Simulation summary

formula, symmetry, measured, functional, remark, result
CsSbO(OH)4, "P-1, No. 2", -, r2SCAN, -, electronic permittivity 2.65; ionic permittivity 3.65; refractive index 1.63; birefringence 0.034; reflectance below the gap 0.057; electronic polarisability 11.7 Å³ per formula unit
27H-silicon carbide, -, "SiC (6-layer polytype, P63mc): size of the birefringence 0.043 (at 589 nm, Thibault's sodium-light value); SiC (phase not stated): electronic permittivity 6.7 (approximate), refractive index 2.7 (at 488 nm, 298 K)", HSE06, -, electronic permittivity 6.46; refractive index 2.54; birefringence 0.039; reflectance below the gap 0.189; electronic polarisability 3.18 Å³ per formula unit
SrCoF6, "C2/m, No. 12", -, r²SCAN+U and HSE06, has imaginary modes, electronic permittivity 2.75; refractive index 1.66; birefringence 0.079; reflectance below the gap 0.061; electronic polarisability 8.54 Å³ per formula unit; highest polar longitudinal frequency 706 cm-1
bismuth tantalate (BiTaO4), "Pnc2, No. 30", -, r2SCAN, -, electronic permittivity 5.48; ionic permittivity 39.1; refractive index 2.34; birefringence 0.262; reflectance below the gap 0.161; electronic polarisability 11.8 Å³ per formula unit
SrPdP2O7, "Imma, No. 74", -, HSE06, -, electronic permittivity 2.99; refractive index 1.73; birefringence 0.050; reflectance below the gap 0.071; electronic polarisability 14.2 Å³ per formula unit
Ba7Sc6Al2O19, "P6_3/mmc, No. 194", -, HSE06, -, electronic permittivity 3.70; refractive index 1.92; birefringence 0.007; reflectance below the gap 0.100; electronic polarisability 58.1 Å³ per formula unit
La3RhO6, R-3, -, r2SCAN, -, electronic permittivity 5.10; ionic permittivity 11.9; refractive index 2.26; birefringence 0.130; reflectance below the gap 0.149; electronic polarisability 21.4 Å³ per formula unit
Pt2SeS, P-4m2, -, r2SCAN, -, electronic permittivity 13.5; ionic permittivity 1.34; refractive index 3.68; birefringence 0.825; reflectance below the gap 0.328; electronic polarisability 15.5 Å³ per formula unit
Ca6Si2O, "Fm-3m, No. 225", -, HSE06, -, electronic permittivity 13.6; refractive index 3.69; birefringence 0.000; reflectance below the gap 0.329; electronic polarisability 41.8 Å³ per formula unit
Ca2SnSe3, P-3m1, -, r²SCAN and r²SCAN+rVV10, -, electronic permittivity 7.38; ionic permittivity 22.2; refractive index 2.72; birefringence 0.143; reflectance below the gap 0.213; electronic polarisability 25.8 Å³ per formula unit
vanadium(II) bromide (VBr2), "P-3m1, No. 164", -, r²SCAN+U+rVV10 and HSE06, -, electronic permittivity 3.79; ionic permittivity 0.94; refractive index 1.95; birefringence 0.192; reflectance below the gap 0.103; electronic polarisability 8.83 Å³ per formula unit
KAlH4, Pnma, -, HSE06, -, electronic permittivity 2.57; refractive index 1.60; birefringence 0.010; reflectance below the gap 0.054; electronic polarisability 7.47 Å³ per formula unit